Compound; Symmetry; Case; Method; Remark; Result; lab value
tetragonal WO3; #130; Nb_W, 1 in 8; PBEsol; doubtful; calculated widest band gap in the vicinity of the Fermi level 0.501 eV; WO3 (P21/c): band gap 2.8 eV (n-type)
Na6AuCuO4; Cmmm; neutral Cu vacancy, 48-atom cell; PBE; -; "calculated widest band gap in the vicinity of the Fermi level 1.522 eV; calculated HOMO-LUMO gap 0.000 eV"; -
M'-YTaO4; P2/c; P substituting for O (4-fold site), 6.25% P; HSE06@PBE; doubtful; "calculated widest band gap in the vicinity of the Fermi level 1.625 eV; net spin magnetisation per cell 1 μB"; undoped YTaO4 (P2/c): band gap 5.1 eV (powder, absorption edge and luminescence excitation)
cubic LiZnN; #216; Mg_Li, 1 in 16; PBE; -; "calculated widest band gap in the vicinity of the Fermi level 0.383 eV; calculated HOMO-LUMO gap 0.000 eV"; undoped LiZnN (F-43m): band gap 1.98 eV (photoacoustic spectroscopy)
monoclinic ordered Mg0.5Zn0.5O; #8; -; PBE0+D4; -; "calculated widest band gap in the vicinity of the Fermi level 4.177 eV; calculated HOMO-LUMO gap 4.177 eV"; Mg0.5Zn0.5O (alloy): band gap 4.5 eV (film, metastable solid solution)
chalcopyrite AgInSe2; #122; -; HSE06; -; "calculated widest band gap in the vicinity of the Fermi level 0.807 eV; calculated HOMO-LUMO gap 0.807 eV"; band gap 1.18 eV
spinel Sn3N4; -; -; mBJ; -; "calculated widest band gap in the vicinity of the Fermi level 1.425 eV; calculated HOMO-LUMO gap 1.425 eV"; band gap 1.6 eV (powder, soft X-ray absorption and emission spectroscopy)
InAlP2; P-4m2; -; WC; -; "calculated widest band gap in the vicinity of the Fermi level 1.448 eV; calculated HOMO-LUMO gap 1.448 eV"; Al0.5In0.5P (alloy, F-43m): smallest direct gap 2.61 eV (film, 6e+17 carriers per cm³, p-type cladding layer in laser structure, photoreflectance)
monoclinic BaGa4Se7; #7; -; HSE06@PBE; -; "calculated widest band gap in the vicinity of the Fermi level 2.486 eV; calculated HOMO-LUMO gap 2.486 eV"; band gap 2.64 eV
monoclinic GeSi2N4; #6; C_N (site 4 of 8), 6.25% C; HSE06@PBE; -; "calculated widest band gap in the vicinity of the Fermi level 2.518 eV; calculated HOMO-LUMO gap 1.826 eV; net spin magnetisation per cell 1 μB; maximum spin magnetic moment on a single atom 0.227 μB"; -
delta-HAlO2; #31; -; HSE06@PBE; -; "calculated widest band gap in the vicinity of the Fermi level 7.983 eV; calculated HOMO-LUMO gap 7.983 eV"; -
CdCl2-type CdBr2; -; O_i×, 36-atom cell; PBE+D3(BJ); -; "calculated widest band gap in the vicinity of the Fermi level 2.324 eV; calculated HOMO-LUMO gap 2.324 eV"; undoped CdBr2 (R-3m): band gap 4.5 eV
trigonal Se; #152; As_Se, 1 in 27; r2SCAN+D3(BJ); -; "calculated widest band gap in the vicinity of the Fermi level 0.260 eV; calculated HOMO-LUMO gap 0.000 eV"; undoped Se (P3121): band gap 1.8 eV (298 K)
monoclinic Ga4Al2P5N; #5; Al_i×, 36-atom cell; AM05; -; "calculated widest band gap in the vicinity of the Fermi level 0.570 eV; calculated HOMO-LUMO gap 0.000 eV"; -
PbSnSTe; R3m; -; mBJ; -; "calculated widest band gap in the vicinity of the Fermi level 0.829 eV; calculated HOMO-LUMO gap 0.829 eV"; -
CdH2O2; P-3m1; -; rSCAN; -; "calculated widest band gap in the vicinity of the Fermi level 2.218 eV; calculated HOMO-LUMO gap 2.218 eV"; CdH2O2 (P-3m1): band gap 4.45 eV (nanostructure, 40 nm, optical absorption)
trigonal ordered Cd0.5Zn0.5Te; #156; Se_Te (next to 3 Cd and 1 Zn), 1 in 18; PBEsol; -; "calculated widest band gap in the vicinity of the Fermi level 0.744 eV; calculated HOMO-LUMO gap 0.744 eV"; -
GaAl4Sb5; Cm; -; r2SCAN; -; "calculated widest band gap in the vicinity of the Fermi level 1.351 eV; calculated HOMO-LUMO gap 1.351 eV"; Al0.8Ga0.2Sb (alloy, F-43m): band gap 1.49 eV (300 K, cast ingot, p-type 8.6e17 to 2.8e18 cm-3, optical)
Ba2TiO4; I4/mmm; -; revPBE; -; "calculated widest band gap in the vicinity of the Fermi level 1.822 eV; calculated HOMO-LUMO gap 1.822 eV"; -
tetragonal KAuF4; #140; Cl_F, 1 in 16; HSE06@PBE; doubtful; calculated widest band gap in the vicinity of the Fermi level 3.825 eV; -
monoclinic GaAl3PSb2As; #6; Sn_Sb (next to 4 Al), 1 in 8; SCAN; -; "calculated widest band gap in the vicinity of the Fermi level 0.572 eV; calculated HOMO-LUMO gap 0.000 eV"; -
cubic La2O3; Ia-3; Y substituting for La (site 2 of 2), 1 in 16; PBEsol; -; "calculated widest band gap in the vicinity of the Fermi level 3.361 eV; calculated HOMO-LUMO gap 3.361 eV"; La2O3 (C-form, Ia-3): optical gap 5.6 eV (film, onset of strong absorption, UV absorption edge)
rhombohedral ordered Sc0.8In0.2N; #166; In_Sc× (site 2 of 2), 30-atom cell; PBEsol; -; "calculated widest band gap in the vicinity of the Fermi level 0.807 eV; calculated HOMO-LUMO gap 0.807 eV"; -
trigonal ScInGa2O6; #164; Al_Ga, 1 in 6; r2SCANh; -; "calculated widest band gap in the vicinity of the Fermi level 3.752 eV; calculated HOMO-LUMO gap 3.752 eV"; -